Computed values

PBE0@PBE predicts that an ultrathin sheet of ordered Bi$_2$S$_{1.5}$Se$_{1.5}$ (space group Pm) (2 layers) has a calculated lowest direct bandgap of 2.319 eV.
hybrid DFT (HSE06) gives the CdIn$_4$As$_4$S(11-20) surface (space group R3m) (4.3 Å film) a calculated lowest direct bandgap of 2.158 eV.
DFT (PBE) gives ordered Na$_{0.5}$Li$_{0.5}$H$_2$N (space group Fdd2) a calculated lowest direct bandgap of 2.263 eV.
PBE0@PBE gives an ultrathin sheet of 1T-SnSSe (3 layers) a calculated lowest direct bandgap of 2.391 eV.
DFT-LDA gives Sn3Ge5S3Se5 (space group Pm) a calculated lowest direct bandgap of 0.690 eV.
As measured, bulk SiO2 (P42/mnm) has an optical gap of 8.75 eV (single crystal, 290 K, optical absorption threshold). HSE06@PBE gives the (001) facet of low cristobalite (SiO$_2$) (7.0 Å film) a calculated lowest direct bandgap of 5.499 eV.
hybrid DFT (HSE06) predicts that In2SbCl (space group P-6m2) has a calculated lowest direct bandgap of 0.874 eV.
optB88-vdW predicts that a sheet of PtPBr (space group P3m1) (2 layers) has a calculated lowest direct bandgap of 1.655 eV.
HSE06@PBE predicts that the PbSnS$_2$(010) surface (space group Amm2) (10.2 Å film) (remark: doubtful) has a calculated lowest direct bandgap of 1.643 eV.
revPBE gives the ZnSiO$_3$(100) surface (space group C2/m) (10.0 Å film) a calculated lowest direct bandgap of 1.740 eV.
HSE06@PBE gives the (11-20) surface of GaAlPAs (space group P3m1) (5.9 Å film) a calculated lowest direct bandgap of 1.759 eV.
PBE+D3(BJ) predicts that AlB$_3$P$_2$As$_2$ (space group R3m) has a calculated lowest direct bandgap of 1.518 eV.
Experiment gives bulk SnSe2 (CdI2 type, P-3m1) a smallest direct gap of 1.62 eV (single crystal, 300 K, forbidden direct transitions, optical absorption edge). LDA (VWN) predicts that an ultrathin sheet of CdI2-type SnSe$_2$ (1 layer) has a calculated lowest direct bandgap of 0.996 eV.
Measurements on HfSe2 (P-3m1) find a smallest direct gap of 2.02 eV (1T, reflectivity). DFT (PBE) predicts that 1T-HfSe$_2$ has a calculated lowest direct bandgap of 1.385 eV.
HSE06@PBE gives In$_2$AlP$_3$ (space group Cc) a calculated lowest direct bandgap of 2.172 eV.
HSE03 predicts that the ordered ZnS$_{0.4}$Se$_{0.4}$Te$_{0.2}$(100) surface (space group Imm2) (6.0 Å film) has a calculated lowest direct bandgap of 2.232 eV.
DFT-LDA predicts that ordered SnS$_{0.5}$Se$_{0.5}$ (space group Pmc2$_1$) has a calculated lowest direct bandgap of 0.765 eV.
Experimentally, GaAlO3 (alloy, R-3c) has a band gap of 6.45 eV (film, XPS energy-loss onset). HSE06@PBE predicts that the monoclinic GaAlO$_3$(001) surface (22.2 Å film) has a calculated lowest direct bandgap of 3.758 eV.
DFT (PBEsol) gives tetragonal scheelite BiVO$_4$ (space group I4$_1$/a) a calculated lowest direct bandgap of 2.073 eV.
Experimentally, ZrO2 (tetragonal, P42/nmc) has a smallest direct gap of 5.87 eV (film, nanostructure, 5 nm layers in Al2O3 nanolaminate, Al2O3 absorption subtracted, optical transmission and reflection). HSE06@PBE gives the (100) surface of ZrO2 (space group P42/nmc) (7.2 Å film) a calculated lowest direct bandgap of 5.369 eV.
Measurements on bulk SnS2 (CdI2 type (C6), P-3m1) find a smallest direct gap of 2.88 eV (direct transition, optical absorption). DFT-LDA predicts that an ultrathin sheet of 4H-SnS$_2$ (space group P6$_3$mc) (1 layer) has a calculated lowest direct bandgap of 1.759 eV.
Experimentally, Mg0.5Zn0.5O (alloy, P63mc) has a band gap of 4.5 eV (film). DFT-LDA gives the ordered Mg$_{0.5}$Zn$_{0.5}$O(11-20) surface (space group P3m1) (9.8 Å film) a calculated lowest direct bandgap of 2.073 eV.
GLLB-SC gives the ordered Cd$_{0.5}$Zn$_{0.5}$Te(11-20) surface (space group P3m1) (6.7 Å film) a calculated lowest direct bandgap of 3.181 eV.
DFT (PBEsol) predicts that the ordered Ga$_{0.4}$Al$_{0.6}$P$_{0.2}$Sb$_{0.8}$(11-20) surface (space group R3m) (8.5 Å film) has a calculated lowest direct bandgap of 1.075 eV.
hybrid DFT (HSE06) gives MgCd4S4Te (space group I-4m2) a calculated lowest direct bandgap of 1.569 eV.
DFT-LDA predicts that ordered Hf$_{0.5}$Zr$_{0.5}$O$_2$ (space group Pc) has a calculated lowest direct bandgap of 4.061 eV.
HSE06@PBE predicts that PbCd2S3 (space group Imm2) has a calculated lowest direct bandgap of 2.545 eV.
Measurements on GaTe0.5Se0.5 (alloy, monoclinic, C2/m) find a band gap of 1.8 eV (nanostructure, photoluminescence). DFT (r2SCAN) predicts that an ultrathin sheet of ordered GaTe$_{0.5}$Se$_{0.5}$ (space group P3m1) (2 layers) has a calculated lowest direct bandgap of 1.454 eV.
In experiments on bulk YNbO4 (C2/c), the optical gap is 4.1 eV (absorbance spectrum). PBE0@PBE gives the YNbO$_4$(001) surface (space group P2/c) (10.5 Å film) a calculated lowest direct bandgap of 6.337 eV.
DFT (PBE) gives the Cs$_2$CuNbSe$_4$(100) surface (space group Fddd) (5.7 Å film) a calculated lowest direct bandgap of 0.249 eV.
hybrid DFT (HSE06) gives the ordered Si$_{0.5}$Ge$_{0.25}$Sn$_{0.25}$(11-20) surface (space group P3m1) (8.2 Å film, hydrogen-capped) a calculated lowest direct bandgap of 2.418 eV.
HSE06@PBE gives the GaNbO$_4$(100) surface (space group C2/m) (17.9 Å film) a calculated lowest direct bandgap of 5.489 eV.